NbW₂S₆, free-standing 2D crystal, +1.2% uniaxial strain along a shortest lattice vector / PBEsol / work function Φ: 5.79 eV
Ti₆O in P3̄1m, No. 162 / WC / V/N: 14.9 Å^3/atom; vs measured: volume = 15.43 Å³/atom (diffraction)
AlB₃N₄ in Imm2, No. 44, at 1.5 GPa / revPBE+D3(BJ) / electron band mass: 0.57 m_e
VMnZn₆ in P4/mmm, No. 123 / MACE-MPA-0 (machine-learned potential) / softest optical mode frequency at q = 0 (negative if unstable): 109.6 cm⁻¹
NiSi in Pmmn / PBEsol / DOS(EF): 0.268 states/eV per atom / average electron speed at the Fermi level: 5.817 10⁵ m/s / relative energy vs. the Pnma polymorph: 42.15 meV per atom
Cs2MnCuI6 in P-3m1 / PBE / formation enthalpy: -0.91 eV atom⁻¹
AgCuIn₄ in I422, No. 97, -1% biaxial strain in the (110) plane / PBEsol / V/N: 20.3 Å^3/atom
GeGa₂Te₄, free-standing 2D crystal / HSE06 / calculated band gap Eg: 0.00 eV
PdNi₃Ge₂Si₂ in Pm, No. 6, -0.75% biaxial strain in the (010) plane / PBE / calculated band gap Eg: 0.00 eV
RuPd₂Ni₃Si₃ in Amm2, No. 38, +3% biaxial strain in the (001) plane / PBEsol / DOS within ~0.2 eV of EF: 0.519 states/eV per atom / strain energy: 17.32 meV per atom / mean biaxial stress (tension positive): 7.162 GPa
HfAu₂ in I4/mmm, No. 139, at 2 GPa / PBEsol / DOS within ~0.2 eV of EF: 0.471 states/eV per atom / average electron speed at the Fermi level: 3.078 10⁵ m/s
rhombohedral ScCuO₂ / PBE0 / calculated smallest valence-to-conduction band gap at the same k-point: 4.492 eV; vs measured: optical gap = 3.88 eV (3-layer polytype, powder, UV-vis absorption spectra)
HgTaO3 in Pm-3m / vdW-DF (remark: without LO-TO splitting) / highest phonon wavenumber at q = 0 (without LO–TO splitting): 438 cm⁻¹
ZnGeN₂ in R3̄m, No. 166 / PBEsol / K0: 222 GPa
ordered Ti₀.₅Zr₀.₅BiBr, free-standing 2D crystal / LDA (VWN) / spin polarisation in the vicinity of the Fermi level: 4.91 % / largest atomic spin magnetic moment: 0.230 μ_B
H₂Sb₂HfO₆ in P3̄m1, No. 164 / MS2 / calculated band gap Eg: 3.26 eV